First-principles data

formula	symmetry	case	theory	result	lab value
KNaSrS2O8	R3	-	a learned potential, harmonic, on a structure that the potential relaxed and DFT didn't	MLIP-predicted lowest ω_opt(Γ) (< 0 if imaginary) 29 cm⁻¹; ω_max(Γ) (MLIP, no LO-TO splitting) 1170 cm⁻¹; lowest vibrational wavenumber among modes that double the unit cell (machine-learned force field, negative when imaginary) -27 cm⁻¹; most negative phonon frequency (MLIP, 0 if no imaginary modes) -27 cm⁻¹; upper limit of the phonon spectrum predicted by an ML potential 1223 cm⁻¹	-
CaCu4Sn2	I4/mcm	element: Ca	a learned potential, harmonic, on a structure that the potential relaxed and DFT didn't	MLIP-predicted lowest ω_opt(Γ) (< 0 if imaginary) 68 cm⁻¹; ω_max(Γ) (MLIP, no LO-TO splitting) 227 cm⁻¹; lowest vibrational wavenumber among modes that double the unit cell (machine-learned force field, negative when imaginary) 41 cm⁻¹; most negative phonon frequency (MLIP, 0 if no imaginary modes) 0 cm⁻¹; upper limit of the phonon spectrum predicted by an ML potential 237 cm⁻¹; average vibrational frequency calculated with a machine-learned force field 137 cm⁻¹	-
Ca2MgWO6	R3	-	a learned potential, harmonic, on a structure that the potential relaxed and DFT didn't	MLIP-predicted lowest ω_opt(Γ) (< 0 if imaginary) 30 cm⁻¹; ω_max(Γ) (MLIP, no LO-TO splitting) 863 cm⁻¹; lowest vibrational wavenumber among modes that double the unit cell (machine-learned force field, negative when imaginary) 58 cm⁻¹; most negative phonon frequency (MLIP, 0 if no imaginary modes) 0 cm⁻¹; upper limit of the phonon spectrum predicted by an ML potential 866 cm⁻¹; average vibrational frequency calculated with a machine-learned force field 356 cm⁻¹	Ca2MgWO6 (P21/c): highest zone-centre phonon 836 cm⁻¹ (powder, Raman)
IrZn	C2/m	element: Zn	PET-OMAD, harmonic (on a structure that the potential relaxed and DFT didn't)	MLIP-predicted lowest ω_opt(Γ) (< 0 if imaginary) 94 cm⁻¹; ω_max(Γ) (MLIP, no LO-TO splitting) 240 cm⁻¹; lowest vibrational wavenumber among modes that double the unit cell (machine-learned force field, negative when imaginary) 59 cm⁻¹; most negative phonon frequency (MLIP, 0 if no imaginary modes) 0 cm⁻¹; upper limit of the phonon spectrum predicted by an ML potential 240 cm⁻¹; average vibrational frequency calculated with a machine-learned force field 150 cm⁻¹	-